Task: estimate the rev-vdW-DF2 result for HfSSe (P3m1, No. 156).
Answer: formation energy -1.6 eV/atom

Task: estimate the DFT-LDA result for MoVTiSi₆ (P2, No. 3).
Answer: density of states within about 0.2 eV of the Fermi level 0.406 states/eV per atom

Q: What does MACE-MPA-0 (machine-learned potential) give for ZrTiCrN₃ (Imm2, No. 44) (biaxially strained by +0.5% in the (001) plane)?
A: The volume is 10 Å³/atom.

Q: What does PET-OMat-S (machine-learned potential) give for ordered Sn₀.₂Ge₀.₂Si₀.₆ (Cm, No. 8)?
A: The volume is 24 Å³/atom.

Q: What does HSE06@PBE give for ordered MoS₁.₅Se₀.₅ (Cm, No. 8)?
A: The calculated smallest direct gap is 1.910 eV.

Task: estimate the HSE06@PBE result for ordered ZnS₀.₅Se₀.₅ (P3m1, No. 156).
Answer: calculated smallest direct gap 2.626 eV

Q: What does AM05 give for Hf₂S (P6₃/mmc, No. 194) (biaxially strained by -0.8% in the (0001) plane)?
A: The density of states within about 0.2 eV of the Fermi level is 0.438 states/eV per atom.

Task: estimate the GGA-PBE result for CaCu3Ti4O12 (Im-3) (-0.75% biaxial strain in the (001) plane).
Answer: magnetic moment 0.1 μB/atom

Task: estimate the DFT-LDA result for a sheet of ScSbSeTe2 (on the lattice of AsSbSeTe2).
Answer: ionization potential 5.4 eV

Task: estimate the GGA-PBE result for CuAsO (Pnma, No. 62).
Answer: calculated band gap 0.0 eV

Q: What does GGA-PBEsol give for MgGeN₂ (R3m, No. 160)?
A: The elastic constant C33 is 304.7 GPa, the elastic constant C44 is 52.25 GPa, the Poisson's ratio (Hill average) is 0.285, the longitudinal speed of sound in a polycrystal is 7.330 km/s, the transverse speed of sound in a polycrystal is 4.021 km/s and the elastic Debye temperature is 583.5 K.

Task: estimate the rSCAN result for L12 Ni₃Mn (Pm3̄m, No. 221).
Answer: magnetic moment 1.4 μB/atom
Experimentally, it has a saturation moment per atom of 1.1 μB (Cu3Au type, 0 K, ordered).

Q: What does GGA-PBE give for ordered Al₀.₅In₀.₅N (Cmmm, No. 65) (remark: doubtful: it includes the strain energy of another functional's geometry)?
A: The formation energy is -0.4 eV/atom.

Q: What does GGA-PBE give for CdHgS2 (P3m1) (-3.6% biaxial strain in the (10-10) plane)?
A: The lowest optical phonon at the zone centre (negative if imaginary) is 29.27 cm⁻¹.

Task: estimate the GGA-PBE result for PtAg (P6̄m2, No. 187).
Answer: volume 16 Å³/atom

Q: What does PBE+D3(BJ) give for ZnCdNCl (P3m1, No. 156)?
A: The formation energy is -0.1 eV/atom.

Task: estimate the r²SCAN result for an atomically thin sheet of AlS.
Answer: ionization potential 5.6 eV

Q: What does GW (G0W0@PBE) give for alpha-quartz SiO₂ (P3₁21, No. 152) (P = 10 GPa)?
A: The calculated smallest direct gap is 9.414 eV.
Experiment gives SiO2 (P42/mnm) at ambient pressure an optical gap of 8.75 eV (single crystal, 290 K, optical absorption threshold).

Q: What does GGA-PBEsol give for PdCo (R3̄m, No. 166)?
A: The magnetic moment is 1.1 μB/atom.
As measured, PdCo (Fm-3m) has a saturation moment per atom of 1.16 μB (extrapolated to 0 K and infinite field, magnetic induction).

Task: estimate the HSE06@PBE result for 1T-SnS₂ (biaxially strained by -1.2% in the (0001) plane).
Answer: calculated band gap 2.1 eV
In experiments on unstrained SnS2 (P-3m1), the band gap is 2.2 eV (298 K, direct).

Q: What does AM05 give for LiPb2O6I (Fm-3m)?
A: The electron effective mass is 0.82 m_e.

Task: estimate the LDA+SOC result for NiSe (P4₂/mmc, No. 131) (+3% strain along the [001] axis, no transverse cell relaxation) (remark: doubtful: the average over energy may be far from the value at the Fermi level itself, and can even change the other way).
Answer: density of states within about 0.2 eV of the Fermi level 0.812 states/eV per atom

Task: estimate the GGA-PBEsol result for Co₃Hf₃GeSi₂ (P6̄, No. 174).
Answer: formation energy -0.8 eV/atom

Task: estimate the MACE-MPA-0 (machine-learned potential) result for ordered Ga₁.₅In₀.₅O₃ (Cm, No. 8).
Answer: formation energy -1.9 eV/atom

Task: estimate the LAK result for Ti₂La₃N₃O₄ (I4̄m2, No. 119) (remark: doubtful: it includes the strain energy of another functional's geometry).
Answer: formation energy -2.8 eV/atom

Q: What does GGA-PBE give for Ag6InSn (Pmm2) (+1% biaxial strain in the (100) plane)?
A: The density of states within about 0.2 eV of the Fermi level is 0.316 states/eV per atom, the energy relative to the unstrained cell is 1.341 meV/atom and the mean in-plane stress, positive in tension is 1.078 GPa.

Task: estimate the PET-MAD-S 1.6 (machine-learned potential) result for Lu4As3P (Pm-3m).
Answer: bulk modulus 89 GPa

Task: estimate the DFT-LDA result for TaMnPtAl (F-43m).
Answer: magnetic moment 0.1 μB/atom

Q: What does PET-OMat-S (machine-learned potential) give for α-NaOH?
A: The lowest optical phonon at the zone centre (negative if imaginary) is -160.5 cm⁻¹.

Task: estimate the r²SCAN result for ordered AlAs₀.₅Sb₀.₅ (P3m1, No. 156).
Answer: lattice constant a 4.179 Å, lattice constant c 20.70 Å, density 3.989 g/cm³, mean distance to the nearest neighbour 2.529 Å, shortest distance from Sb to its first shell of neighbours 2.610 Å and longest distance from Sb to its first shell of neighbours 2.673 Å

Q: What does r²SCAN give for SnPtHf (F4̄3m, No. 216)?
A: The calculated smallest direct gap is 2.181 eV.

Task: estimate the r²SCAN result for CoMn (P6̄m2, No. 187) (+3% strain along the [0001] axis, no transverse cell relaxation).
Answer: density of states within about 0.2 eV of the Fermi level 1.383 states/eV per atom, mean Fermi velocity 3.116 10⁵ m/s, energy relative to the unstrained cell 15.40 meV/atom and uniaxial stress, positive in tension 15.82 GPa